Simulation summary

compound	symmetry	case	functional	remark	V/N [Å³ per atom]	experiment
ordered Sc0.25Al0.75N	Cm	-1% biaxial strain in the (100) plane	DFT-PBE	-	11	-
CoAl3	P4/mmm	-	EAM (force field)	-	15	-
GeTe2O6	P21/c	-	DFT-PBE	-	16	volume 14.81 Å³/atom (293 K, diffraction)
Ge2Bi2Te5	Cm	-2% biaxial strain in the (010) plane	PET-OMAD-S (machine-learned potential)	-	30	-
Ta2O5	Cmmm	+0.75% biaxial strain in the (001) plane	PET-MAD-S 1.6 (machine-learned potential)	-	14	unstrained Ta2O5 (Pmmm): volume 12.73 Å³/atom (diffraction)
InGaO3	P63/mmc	-	DFT (LDA)	-	11	volume 11.42 Å³/atom (diffraction)
TlRbH2	P4/mmm	-	DFT-PBEsol	-	19	-
8H-SiC	P63mc	+3% biaxial strain in the (0001) plane	PET-MAD-S 1.6 (machine-learned potential)	-	11	unstrained SiC (8-layer polytype, P63mc): volume 10.34 Å³/atom (diffraction)
V3WC4	Pm-3m	-	DFT-PBEsol	-	9	-
TaW4	Fmmm	-	PET-OMat-S (machine-learned potential)	-	17	-
ordered AlP0.75As0.25	Amm2	+1% biaxial strain in the (001) plane	PET-MAD-S 1.6 (machine-learned potential)	-	21	-
B2 CoAl	-	at 6 GPa	rSCAN	-	11	-
ScTiN2	Pmmn	-	PET-MAD-S 1.6 (machine-learned potential)	-	10	-
TaP	P-62m	-	DFT-r2SCAN	-	18	-
B32 LiCd	-	-	MACE-MPA-0 (machine-learned potential)	-	19	-
Cs3CuO	P63/mmc	+1% uniaxial strain along [1-100]	AM05	-	41	-
Gd4Zn3Si5	P-6m2	-	PBE+U	-	20	-
BaSrZr2O6	Pmm2	-1.5% biaxial strain in the (001) plane	rigid-ion Morse (force field)	doubtful	14	-
Al3PAs2	P3m1	-1.2% biaxial strain in the (0001) plane	PBE+D3(BJ)	-	22	-
wurtzite GaSb	-	-2.4% uniaxial strain along [11-20]	DFT-PBEsol	-	28	-
K3Cl2Br	P-3m1	-	DFT-PBE	-	30	-
CsSb2Se4	P-1	-	PBE+D3(BJ)	-	30	-
TaNbCN	Cm	-3.6% uniaxial strain along [010]	DFT-PBEsol	-	10	-
CrFeCoCd	F-43m	-	DFT (LDA)	-	13	-